[HSE] Ti2CN [Pmma]: density of states within about 0.2 eV of the Fermi energy = 0.378 states/eV per atom
[SevenNet-0 (machine-learned potential)] CaMgIn2 [Fm-3m]: V/N = 26.0 A^3/atom
[SOGGA11] B2PAs [P-4m2] (remark: doubtful): ⟨ε∞⟩ = 10.10, isotropically averaged refractive index n(λ → ∞) = 3.178
[EV93] MnFePt [Imm2], on the lattice of MnFeNi (remark: doubtful: the run may have ended in a false, metastable or unconverged electronic or spin state): magnetization M = 0.23 μB/atom
[HSE] Mg2STe [P3m1], under biaxial strain of +2.25% in the (0001) plane, other dimensions fixed: computed Eg (direct) = 2.363 eV, elastic strain energy = 8.910 meV atom⁻¹, mean in-plane stress σ∥ (positive = tensile) = 2.174 GPa
[rVV10] HfPbSe3Te [P3m1], (0001)-plane biaxial strain: +1.6%: computed band gap = 0.00 eV
[DSH] HfZrSnS6 [R3], external pressure of 2 GPa: computed band gap = 1.28 eV
[PET-MAD-S 1.6 (machine-learned potential)] CdZn4SeTe4 [R3m], (10-10)-plane biaxial strain: +1.2%: elastic strain energy = 2.176 meV atom⁻¹, mean in-plane stress σ∥ (positive = tensile) = 1.010 GPa
[optPBE-vdW] Pt4NbW3 [I4/mmm]: ΔEf = -0.29 eV per atom
[GGA-PBEsol] Sr2RuAlO6 [Fm-3m], +1% biaxial strain in the (001) plane (remark: not the ground state; without LO-TO splitting): highest Γ-point phonon frequency = 793 1/cm
[HSE] Pt5Pd [Cmmm]: lowest optical-branch frequency at the BZ center (negative for an imaginary mode) = 103.0 1/cm
[GGA-PBEsol] B2 RuGa: V/N = 13.4 A^3/atom [experimental value: volume 13.64 Å³/atom (diffraction)]
[PBEsol+DMFT] Sc5Co4Ni [P4/mmm]: largest screened d-shell local moment in the paramagnetic phase = 0.326 μB, largest instantaneous d-shell magnetic moment = 1.439 μB, mass enhancement factor = 1.532
[r²SCAN] V3Ni2 [I4/mmm], uniaxial strain ∥ [001]: +2%, transverse dimensions constant (remark: without LO-TO splitting): highest Γ-point phonon frequency = 292 1/cm
[r²SCAN] TiZrO4 [Pmc21], with the lattice vectors of TiGeO4: mean nearest-neighbour distance = 1.905 angstrom, ⟨d⟩ from the Zr site to its 5 NNs = 2.034 angstrom
[GGA-PBEsol] GaAl2N3 [P4/nmm], at 10 GPa: computed band gap = 2.59 eV [experimental value: GaAl2N3 (alloy, P63mc): band gap 4.87 eV (film, optical transmittance and reflectance)]
[GGA-PBEsol] Y6BiO12 [R-3]: V/N = 13.7 A^3/atom
[HSE] Cu2CdSnSe2S2 [Fmm2]: ΔEf = -0.52 eV per atom
[HSE] PbMg3SeTe3 [Pmm2]: V/N = 35.0 A^3/atom
[r²SCAN] barium aluminum tantalate [Fm-3m], external pressure of 15 GPa: lowest optical-branch frequency at the BZ center (negative for an imaginary mode) = 157.6 1/cm, directionally averaged lattice thermal conductivity κL at 300 K = 17.39 W/(m K), mean phonon thermal conductivity κph at 300 K, excluding phonon-isotope scattering = 17.50 W/(m K)
[r2SCAN+D3(BJ)] HfZrTiTeS5 [P1]: mean nearest-neighbour (NN) distance of tellurium for a coordination number of 3 = 2.851 angstrom
[Stillinger-Weber (force field)] Zn2CdHgS3Se [Pm]: V/N = 23.1 A^3/atom
[r²SCAN] KAgSe [P4/nmm], +5.4% [001]/[110] shear strain: lowest optical-branch frequency at the BZ center (negative for an imaginary mode) = 41.25 1/cm
[MACE-MPA-0 (machine-learned potential)] ZnPd5As [P4/mmm]: incompressibility = 138 GPa